| Crystal | Space group | System | Theory | Remark | Result | measured |
|---|---|---|---|---|---|---|
| ZrTi4Ir | C2/m | (100) surface, 4.0 Å film | r2SCAN | - | surface energy 2.36 J/m2 | - |
| KCuTe | P-6m2 | (11-20) face, d_slab = 15.4 Å | HSE06 | - | theoretical smallest direct gap 1.974 eV | - |
| Nb5Te4 | I4/m | - | MS1 | doubtful: it includes the strain energy of another functional's geometry | energy of formation -0.44 eV/atom | - |
| Sr2GdO4 | Pbam | (100) face, d_slab = 9.2 Å | PBEsol | - | theoretical band gap 0.00 eV | - |
| Y6Ir3CoNi2Zn3 | Imm2 | - | SOGGA | doubtful: it includes the strain energy of another functional's geometry | energy of mixing from Y2IrCoZn and Y2IrNiZn in the Imm2 structure -0.251 meV/atom | - |
| Ca2LaZn2Ga2 | R-3m | (11-20) face, d_slab = 6.6 Å | MACE-MPA-0 (machine-learned potential) | - | surface energy 0.83 J/m2 | - |
| Nb6Mo5Pt | Immm | - | r²SCAN+D3(BJ) | - | energy of formation -0.24 eV/atom | - |
| In6AlP5Sb2 | R3m | neutral In vacancy (site 1 of 6), 42-atom cell | r2SCAN | - | mean outward shift of the defect site's first shell of neighbours -0.683 Å; largest shift of a host atom 2.438 Å | - |
| SrTeO4 | C2/c | (001) face, d_slab = 8.2 Å | N12 | - | electron affinity 4.15 eV | - |
| CrPd14Te | P4/mmm | neutral Te-on-Pd antisite (site 1 of 5), 32-atom cell, from the pure elements | SevenNet-0 (machine-learned potential) | - | defect formation energy -0.64 eV | - |
| BaZnSn | P63/mmc | - | r2SCAN | - | lattice constant a 4.692 Å; lattice constant c 9.976 Å | a = 4.699, c = 9.843 Å (diffraction) |
| TaNbN2 | P3m1 | O substituting for N (site 3 of 8), 3.12% O | r²SCAN+SOC | - | density of states within about 0.4 eV of the Fermi level 0.148 states/eV per atom | - |
| Nb14VSn | P4/mmm | - | r2SCAN | - | density of states within about 0.4 eV of the Fermi level 1.108 states/eV per atom | - |
| Hf2ZrNbS8 | P3m1 | arsenic substituting for sulfur (As_S) (site 1 of 8), substituted fraction x = 1/24 | vdW-DF2 | doubtful: it includes the strain energy of another functional's geometry | substitution energy 3.10 eV | - |
| HfSiO4 | I41/amd | potassium substituting for hafnium (K_Hf), substituted fraction x = 1/8 | PET-OMat-S (machine-learned potential) | - | substitution energy 13.99 eV | - |
| TlTaF6 | R-3m | neutral F vacancy, 24-atom cell | r2SCAN | - | net spin moment of the cell 0.999 μB; largest spin moment on one atom 0.569 μB | - |